compound & symmetry & case & experiment & theory & volume [Å³ per atom] \\
\hline
BaLaAgS3 & Cmcm & - & - & DFT (PBEsol) & 25.1 \\
ScZrCoZn & #99 & - & - & HISS & 17.8 \\
ordered Mg$_{0.25}$Cd$_{0.25}$Zn$_{0.5}$S & #8 & - & - & BEEF-vdW & 22.6 \\
LaScGe$_2$ & #38 & - & - & r2SCAN meta-GGA & 23.5 \\
ScPt$_2$Si$_2$ & #139 & - & - & HISS & 15.8 \\
orthorhombic PtSi & Pnma & -1.5% biaxial strain in the (100) plane & unstrained PtSi (Pnma): volume = 14.79 Å³/atom (diffraction) & SevenNet-l3i5 (machine-learned potential) & 15.2 \\
Y$_3$Sc$_3$CuSi$_2$ & #189 & - & - & WC & 21.8 \\
NbPt2S5Se & P3m1 & - & - & HSE06+D3(BJ) & 18.0 \\